First-principles data

We ran r2SCAN+rVV10 on Cu2HgBeO5 (P-4m2) and found that its cell volume per atom is 11.3 Å^3/atom.

We ran r2SCAN+rVV10 on AuSnF3 (P-1, triclinic) and found that its cell volume per atom is 15.0 Å^3/atom.

When Y3BO3N2 (P-6m2, hexagonal) is calculated with DFT-r2SCAN, the cell volume per atom is 14.8 Å^3/atom.

We ran DFT-r2SCAN on pyrochlore Mn2In2O7 and found that its cell volume per atom is 10.4 Å^3/atom.

We ran r2SCAN+U on YCoMnF7 (Cc, monoclinic) and found that its cell volume per atom is 12.6 Å^3/atom.

We ran DFT-r2SCAN on W3O5 (P21) and found that its cell volume per atom is 11.3 Å^3/atom.

We ran DFT-r2SCAN on Mg2Co2H (P4/mmm, tetragonal) and found that its cell volume per atom is 12.1 Å^3/atom.

We ran DFT-r2SCAN on CrGe3 (P6/mmm, hexagonal) (spin-unpolarized) and found that its cell volume per atom is 18.3 Å^3/atom.

When bismuth vanadate (BiVO4) (C2221, orthorhombic) is calculated with DFT-r2SCAN, the cell volume per atom is 14.1 Å^3/atom. As measured, BiVO4 (Pbcn) has a volume of 13.51 Å³/atom (diffraction).

When HoGaBr6 (P21/c) (no spin) is calculated with r2SCAN+rVV10, the cell volume per atom is 33.1 Å^3/atom.

When RbSnSb (P63mc, hexagonal) is calculated with DFT-r2SCAN, the cell volume per atom is 39.2 Å^3/atom.

When Mg3MoN4 (Pmmn, orthorhombic) is calculated with DFT-r2SCAN, the cell volume per atom is 10.1 Å^3/atom.

When HfIn (Pbcm, orthorhombic) (spin-unpolarized) is calculated with DFT-r2SCAN, the cell volume per atom is 21.8 Å^3/atom.

When Ba3Gd4O9 (R32) is calculated with DFT-r2SCAN, the cell volume per atom is 17.7 Å^3/atom.

We ran DFT-r2SCAN on ZnHfN (P3) and found that its cell volume per atom is 13.1 Å^3/atom.

We ran DFT-r2SCAN on TaNbOs6Ir2 (C2, monoclinic) and found that its cell volume per atom is 14.7 Å^3/atom.